DFT results

When ordered Ba0.5Sr0.5Sb2O6 (space group #10) is calculated with DFT (r2SCAN), the calculated Eg^dir is 3.382 eV.

When an isolated sheet of MgGeSe2 is calculated with DFT-LDA (remark: doubtful), the E_vac − E_VBM is 6.81 eV.

When an isolated sheet of MoO3 is calculated with HSE06@PBE, the calculated bandgap is 3.49 eV.

We ran MACE-MPA-0 (machine-learned potential) on V2TiRuO8 (space group #8) (remark: without LO-TO splitting) and found that its maximum zone-center phonon frequency (no LO-TO splitting) is 826 cm-1.

When GaIn2Sb3 (space group #9) (biaxial ε∥ = +0.5%, (010) plane) is calculated with PET-OMat-S+D3(BJ) (machine-learned potential), the ΔE vs. the undeformed cell is 0.421 meV atom⁻¹ and the average in-plane stress (σxx + σyy)/2 (tensile > 0) is 0.407 GPa.

When a sheet of AgBP2S6 (-1.5% biaxial strain in its plane) is calculated with DFT (PBEsol), the calculated Eg^dir is 1.227 eV.

We ran DFT (PBEsol) on AlScO3 perovskite (biaxial ε∥ = +1.5%, (010) plane) and found that its largest O–ligand distance in the first coordination shell is 2.346 Å and its ε⊥ (normal to the (010) plane) is -1.337 %.

We ran PET-OMat-S (machine-learned potential) on Cu3Cl2Br (space group #71) and found that its formation enthalpy is -0.29 eV/atom.

We ran DFT (PBE) on W2Nb (space group #139) (biaxial ε∥ = +1.6%, (001) plane) and found that its V/N is 17.0 A^3/atom.

We ran MACE-MPA-0 (machine-learned potential) on TaFePb2O6 (space group #123) (biaxial ε∥ = +2%, (100) plane) and found that its ΔE vs. the undeformed cell is 9.422 meV atom⁻¹ and its average in-plane stress (σxx + σyy)/2 (tensile > 0) is 5.509 GPa.

We ran DFT (r2SCAN) on V6NaK2O13 (space group #12) and found that its net magnetic moment μ is 0.00 μ_B/atom.

We ran DFT (PBEsol) on Si2CGe (space group Pmn21) and found that its calculated bandgap is 0.00 eV.

When ordered Sn0.75Si0.25C (space group #215) is calculated with DFT (PBE), the lowest q = 0 optical phonon frequency ν_opt (minus sign if imaginary) is 138.3 cm-1, the ε∞ (isotropic average) is 9.490, the mean long-wavelength refractive index is 3.081 and the Δn (ne − no) is 0.000.

When γ-Si3N4 (space group Fd-3m) is calculated with DFT (r2SCAN), the calculated bandgap is 4.03 eV. In the lab, it shows a band gap of 5.05 eV (γ, spinel).

When CuTaS2 (space group #186) (biaxial ε∥ = -1.5%, (0001) plane) is calculated with DFT (PBE), the V/N is 16.1 A^3/atom.

When ZrCdMgGeO6 (space group #146) is calculated with DFT (PBE), the orientationally averaged effective hole mass (harmonic average) is 2.027 m₀.

We ran GFN1-xTB (tight binding) on ordered Mo0.75W0.25S2 (space group #25) (+1.6% (010) biaxial strain, out-of-plane dimension fixed) (remark: doubtful: it relaxed to a cell whose proportions differ from the given one's by over 8%) and found that its effective mass of electrons is 0.79 m₀.

When MoTiS4 (space group #10) is calculated with PBE+D3(BJ), the V/N is 17.8 A^3/atom.

When SnGe2N4 (space group Imma) (+2% biaxial strain in the (001) plane, other dimensions held) is calculated with r²SCAN+rVV10, the calculated Eg^dir is 0.806 eV.

When rhombohedral graphite (C) (space group R-3m) (started as R-3m (form 2)) is calculated with GFN1-xTB (tight binding), the V/N is 8.5 A^3/atom. As measured, it has a volume of 8.74 Å³/atom (diffraction).

We ran DFT (PBE) on VZrHfN3 (space group #164) (P-3m1-type order, 33% pairs of dissimilar atoms) and found that its formation enthalpy is -1.45 eV/atom.

We ran DFT (r2SCAN) on Al2LuLaO6 (space group #155) (biaxial ε∥ = +1.2%, (0001) plane) and found that its lattice constant a is 5.367 Å, its lattice constant c is 12.79 Å, its mass density is 7.243 g/cc, its mean nearest-neighbour (NN) spacing is 1.994 Å, its minimum first-shell distance around O is 1.898 Å and its largest O–ligand distance in the first coordination shell is 1.931 Å.

When TiBi2MgO6 (space group #146) is calculated with HSEsol (remark: doubtful: the step to a band edge, which was taken from another method's bands, may not hold here), the calculated bandgap is 3.79 eV.

We ran GW (G₀W₀@PBE) on layered CoLiO2 and found that its calculated bandgap is 2.08 eV.

When FeAgO2 (space group #166) (uniaxial [1-100] strain of +3%) is calculated with DFT (r2SCAN), the average DOS within approximately ±0.2 eV of the Fermi level is 0.767 states/eV per atom, the mean Fermi velocity ⟨vF⟩ is 1.908 10⁵ m/s, the DOS spin polarization near EF is -11.94 % and the largest single-site spin moment (m_max) is 2.179 μB.

When Zn5MgO6 (space group #156) is calculated with rigid-ion Morse (force field), the V/N is 11.7 A^3/atom.

When IrCuGe2 (space group Pnnm) is calculated with DFT (PBE), the V/N is 16.4 A^3/atom.

We ran LDA+SOC on RuFe7 (space group #187) (P = 4 GPa) and found that its average DOS within approximately ±0.2 eV of the Fermi level is 1.055 states/eV per atom.

When 4H-ZnS (biaxial ε∥ = -0.75%, (0001) plane) is calculated with PBEsol+U, the calculated bandgap is 2.33 eV. In experiments on unstrained ZnS (4H, P63mc), the band gap is 3.85 eV.

When Mo3TiN4 (space group #12) is calculated with PET-OMAD-S (machine-learned potential), the formation enthalpy is -0.91 eV/atom.

We ran DFT (PBE) on CdPbSe2 (space group #166) and found that its formation enthalpy is -0.52 eV/atom.

When a sheet of PtS2 is calculated with DFT (PBE), the effective mass of electrons is 0.39 m₀.